Ga3P2Sb (I-4m2), at 1.5 GPa
functional: DD-PBE0
calculated bandgap: 0.94 eV
experiment: Ga3P2Sb (alloy, F-43m): band gap 1.7 eV (film, spectroscopic ellipsometry)

CuAlGaS3Br (No. 8)
functional: r2SCAN
d_min(Al–first shell): 2.255 angstrom
longest center-to-vertex distance in the Al coordination polyhedron: 2.300 angstrom

Li2BeSiTe4 (No. 82), at a pressure of 2 GPa
functional: r2SCAN
relative volume change: -5.278 %

Cu2HgSnSe3Te (Cm), -0.5% biaxial strain in the (010) plane
functional: r2SCAN
a: 8.398 angstrom
unit-cell parameter b: 8.465 angstrom
c: 7.150 angstrom
mass density: 6.503 g/cm^3
mean nearest-neighbor separation: 2.491 angstrom
d_min(Se–first shell): 2.407 angstrom

Ti2ZrVGe2 (P-4m2), -1% biaxial strain in the (001) plane
functional: HSE06
density of states N(E) averaged over approximately E_F ± 0.2 eV: 0.616 states/eV per atom
E_strain: 2.850 meV/atom
direction-averaged in-plane stress σ_ip (positive for tension): -2.837 GPa

intermetallic PtRuCuAl (No. 131)
functional: HISS
density of states N(E) averaged over approximately E_F ± 0.2 eV: 0.214 states/eV per atom
spin polarisation near the Fermi level: -52.48 %
maximum spin magnetic moment on a single atom: 1.325 μ_B

Sc3GaAlN5 (R3m)
functional: HSEsol
calculated bandgap: 3.42 eV

Ag2In2SeS3 (C2)
functional: HSE06
E_form: -0.56 eV per atom

intermetallic ScTiFe4 (No. 216)
functional: r2SCAN+rVV10
remark: doubtful
V/N: 13.8 A^3/atom

intermetallic SrPdAg4 (No. 187), biaxial ε_∥ = -2%, (10-10) plane
functional: PBEsol
remark: without LO-TO splitting
highest phonon wavenumber at q = 0 (without LO–TO splitting): 224 cm-1

Ba2GaO3Br (No. 129)
functional: PBEsol
V/N: 18.4 A^3/atom

cadmium beryllium sulfide CdBe6S7 (No. 160)
functional: r2SCAN
mass density: 2.944 g/cm^3
mean nearest-neighbor separation: 2.122 angstrom
a: 3.520 angstrom
c: 61.66 angstrom
mean bond length between the Be site and its 4 nearest neighbours: 2.133 angstrom